compound & space group & system & functional & remark & result & experimental value \\
\hline
WNb6 & C2/m, no. 12 & - & GFN1-xTB (tight binding) & - & bulk modulus 108 GPa & - \\
ZnCd2MgSe4 & Pm, no. 6 & at 1 GPa & r2SCAN & - & static dielectric constant 8.7 & - \\
AuRu2Ca3 & P4/mmm, no. 123 & - & HSE06 & - & calculated band gap 0.00 eV & - \\
CuNiSb2 & P-3m1, no. 164 & +2% biaxial strain in the (11-20) plane, other dimensions held & PBEsol & - & density of states within about 0.2 eV of the Fermi level 0.394 states/eV per atom; mean Fermi velocity 7.154 10⁵ m/s; energy relative to the unstrained cell 10.31 meV/atom; mean in-plane stress, positive in tension 4.324 GPa & - \\
Mg2CdZnTe4 & Cm & +1.5% uniaxial strain along [010], other dimensions held & LDA & - & calculated smallest direct gap 1.175 eV & - \\
RuNi3Si8 & Pm-3m & +2.4% biaxial strain in the (001) plane & HSE06 & - & density of states within about 0.4 eV of the Fermi level 0.178 states/eV per atom & - \\
WTa & Cmmm, no. 65 & - & PBEsol & - & density of states within about 0.2 eV of the Fermi level 0.728 states/eV per atom; mean Fermi velocity 6.593 10⁵ m/s; shear modulus (Hill average) 81.61 GPa; Young's modulus (Hill average) 221.9 GPa; Poisson's ratio (Hill average) 0.360; longitudinal speed of sound in a polycrystal 4.506 km/s & - \\
ZnPdPtZr & F-43m, no. 216 & - & SevenNet-0 (machine-learned potential) & without LO-TO splitting & highest zone-center phonon frequency 139 cm⁻¹ & - \\
AlCu2ScO4 & P-3m1, no. 164 & - & r²SCAN+D3(BJ)-ATM & - & static dielectric constant 10.7 & - \\
CaGeSeO6 & P312, no. 149 & - & r2SCAN & doubtful & hole mass (harmonic mean over directions) 5.805 m_e & - \\
WCdBa2O6 & I4/m, no. 87 & at 2 GPa & HSE06 & - & calculated band gap 4.70 eV & - \\
ordered Al0.8Ga0.2N & Immm, no. 71 & - & r²SCAN+D4 & - & volume 8.4 Å³ per atom & - \\
Ga4P2AsSb & P3m1, no. 156 & -1% uniaxial strain along [1-100] & PBEsol & - & lowest optical phonon at the zone centre (negative if imaginary) 39.67 cm⁻¹ & - \\
sodium hexachlorozirconate & R-3, no. 148 & - & r²SCAN+D3(BJ) & - & calculated smallest direct gap 4.061 eV & - \\
Cu2SrSiS4 & I-42m, no. 121 & - & PBEsol+D3(BJ)+U & - & mean electronic relative permittivity 6.551; long-wavelength refractive index (mean over directions) 2.559 & - \\
TiHf2S6 & P-3m1, no. 164 & +2% biaxial strain in the (0001) plane & LDA & - & lowest optical phonon at the zone centre (negative if imaginary) -64.30 cm⁻¹ & - \\
HgLaCsBr6 & P312, no. 149 & at 1 GPa & PBEsol & - & mean electronic relative permittivity 3.642; long-wavelength refractive index (mean over directions) 1.908; birefringence (extraordinary less ordinary index) -0.116 & - \\
Cu3Ti3SiGe2 & P-62m, no. 189 & - & PBEsol & - & lowest optical phonon at the zone centre (negative if imaginary) 132.7 cm⁻¹; resistivity from phonons at 300 K (in the basal plane) 241.7 μΩ cm; resistivity from phonons at 300 K (along c) 47.10 μΩ cm; electron-phonon coupling constant λ 0.444; electrons' mean free path at 300 K 2.140 nm & - \\
IrLaP & P63/mmc, no. 194 & - & SCAN & - & volume 20.5 Å³ per atom & - \\
Cu3O & P-31m, no. 162 & at 3 GPa & LDA (VWN) & - & density of states within about 0.2 eV of the Fermi level 0.228 states/eV per atom & - \\
ZrMo5Ge2 & P-4m2 & - & r²SCAN+SOC & - & volume 15.7 Å³ per atom & - \\
Zr2Mg2SrO7 & Imm2, no. 44 & - & rigid-ion Morse (force field) & doubtful; without LO-TO splitting & highest zone-center phonon frequency 919 cm⁻¹ & - \\
In2Ge2Ga2Te3Se3 & Amm2 & - & PET-MAD-S 1.6 (machine-learned potential) & - & volume 25.6 Å³ per atom & - \\
ReO3-type calcium hexafluorozirconate & - & - & HSE06 & - & lattice constant a 8.547 Å; density 2.610 g/cm³; mean distance to the nearest neighbour 2.041 Å & a = 8.463 Å (295 K, laboratory powder X-ray diffraction) \\
BaSr3SSe3 & Pmmm & - & HSE06 & doubtful: it includes the strain energy of another functional's geometry & energy of mixing from Ba4SSe3 and Sr4SSe3 in the Pmmm structure 15.50 meV/atom & - \\
Ca2BeN2 & I4/mmm & on the lattice of Sr2BeN2 & DD-RSH-CAM & - & calculated band gap 2.07 eV & - \\
Al3AgLa3Ge2 & P-62m, no. 189 & - & PBEsol & - & bulk modulus 75 GPa & - \\
SbGaAlAs3 & C2221, no. 20 & - & HSE06 & - & formation energy -0.13 eV per atom & - \\
NiAs-type aluminum arsenide & - & - & GFN1-xTB (tight binding) & doubtful: it relaxed to a cell whose proportions differ from the given one's by over 8% & lowest optical phonon at the zone centre (negative if imaginary) 116.9 cm⁻¹ & - \\
Fe2RuCuSr2Si4 & C222, no. 21 & - & MACE-MPA-0 (machine-learned potential) & - & shear modulus (Hill average) 52.04 GPa; Young's modulus (Hill average) 126.5 GPa; Poisson's ratio (Hill average) 0.215; longitudinal speed of sound in a polycrystal 5.204 km/s; transverse speed of sound in a polycrystal 3.135 km/s; elastic Debye temperature 396.2 K & - \\
TiCa4SiO8 & Cmmm, no. 65 & - & PBEsol & doubtful & mean electron effective mass 1.09 electron masses & - \\
Au2AlGaS4 & I-4 & - & PET-OMAD-S (machine-learned potential) & - & volume 20.7 Å³ per atom & - \\